Simulation summary

AlTaO<sub>4</sub> (aluminum tantalate) (space group I4<sub>1</sub>md, No. 109); r2SCAN; formation energy -3.17 eV per atom
YZrAl<sub>4</sub> (space group F-43m, No. 216); SOGGA; Poisson's ratio (Hill average) 0.174; longitudinal speed of sound in a polycrystal 7.092 km/s; transverse speed of sound in a polycrystal 4.457 km/s; elastic Debye temperature 552.9 K
La2Cu (space group R-3m); PET-OMat-S (machine-learned potential); volume 30.2 Å³ per atom
HfTi<sub>2</sub>S<sub>3</sub>Se<sub>2</sub>Te (space group Cm, No. 8); r2SCAN+D3(BJ); density 5.346 g/cm³; mean distance to the nearest neighbour 2.507 Å; lattice constant a 13.75 Å; lattice constant b 3.553 Å; lattice constant c 8.739 Å; β of the conventional cell 107.4 °
KB<sub>2</sub>BiO<sub>6</sub> (space group R-3, No. 148); SevenNet-l3i5 (machine-learned potential); volume 14.2 Å³ per atom
Al<sub>4</sub>BNAs<sub>4</sub> (space group R3m, No. 160); HSE06; computed band gap 0.40 eV
HfCuNiAl (space group P6<sub>3</sub>mc, No. 186); HSE12s; volume 14.7 Å³ per atom
Zr<sub>2</sub>BiSb (space group R3m, No. 160), -1.5% axial strain in the [0001] direction; r2SCAN (remark: without LO-TO splitting); highest zone-center phonon 215 cm⁻¹
Rb<sub>3</sub>SbTe<sub>3</sub> (space group R3m, No. 160); WC; computed band gap 0.88 eV
Sc3In3HfSe8 (space group R-3m); mBJ; computed smallest direct gap 0.390 eV
Mg2ZrO4 (space group C2/m); r2SCANh; computed band gap 5.33 eV
GaAl4N2P3 (space group I-4m2), -1.2% biaxial strain in the (001) plane; r2SCAN; strain normal to the (001) plane 1.422 %
In<sub>2</sub>GaAl<sub>3</sub>P<sub>6</sub> (space group P-4m2, No. 115); LDA; formation energy -0.45 eV per atom
marcasite-type iron diselenide (space group Pnnm, No. 58), at 8 GPa; TPSSh (remark: doubtful: the k-points may have missed a band edge, or a crossing of bands); computed band gap 1.38 eV; vs measured: FeSe2 (Pnnm) at ambient pressure: band gap = 0.9 eV
CuAu-ordered copper indium diselenide; WC (remark: doubtful: it includes the strain energy of another functional's geometry); formation energy -0.40 eV per atom; vs measured: CuInSe2 (I-42d): formation enthalpy = -200 kJ/mol
In<sub>4</sub>PAsSb<sub>2</sub> (space group I-42m, No. 121); TASK; hole mass (harmonic mean over directions) 0.070 m_e
Mg<sub>3</sub>Zn<sub>5</sub>O<sub>8</sub> (space group P3m1, No. 156); evGW0@PBEsol; computed band gap 3.32 eV
Ti<sub>2</sub>WC<sub>2</sub> (space group R3m, No. 160); rVV10; density of states within about 0.2 eV of the Fermi level 0.267 states/eV per atom
YHBr<sub>2</sub> (space group P6<sub>3</sub>/mmc, No. 194); rVV10; lowest optical phonon at the zone centre (negative if imaginary) 20.42 cm⁻¹
Al<sub>2</sub>Si<sub>2</sub>AsP (space group Cm, No. 8); HSE06; computed band gap 1.70 eV
La<sub>3</sub>Y<sub>3</sub>Zn<sub>3</sub>Mg<sub>2</sub>Al (space group Imm2, No. 44); r2SCAN; volume 26.4 Å³ per atom
Ni<sub>2</sub>STe (space group P-4m2, No. 115), cell parameters taken from Cu<sub>2</sub>STe; PET-OMat-S (machine-learned potential); lowest optical phonon at the zone centre (negative if imaginary) 97.86 cm⁻¹
η-AuSn<sub>4</sub> (space group Ccce, No. 68), +0.8% isotropic strain within the (010) plane; r2SCAN+SOC; volume 25.5 Å³ per atom; vs measured: unstrained AuSn4 (Aea2): volume = 24.84 Å³/atom (diffraction)
CdZn3O4 (space group P-4m2), -0.5% uniaxial strain along [001]; optB86b-vdW; computed band gap 0.26 eV; vs measured: CdZn3O4 (alloy, P63mc): band gap = 2.46 eV (film, near-band-edge luminescence)